YbIn (Pm-3m): calculated and measured properties

Volume. Calculations give 25.9 Å³/atom with GGA-PBEsol, 26.88 Å³/atom with TPSS, 26.82 Å³/atom with r²SCAN, 27.44 Å³/atom with rVV10, 25.64 Å³/atom with PET-OMat-S (machine-learned potential), 28.69 Å³/atom with HSE and 26.53 Å³/atom with MS0. Experiment gives 28.05 Å³/atom (diffraction) and 27.60 Å³/atom (diffraction).

Lattice constant a. Calculations give 3.771 Å with r²SCAN and 3.728 Å with GGA-PBEsol. Measurements give 3.814 Å (CsCl type, 298 K) and 3.828 Å (diffraction).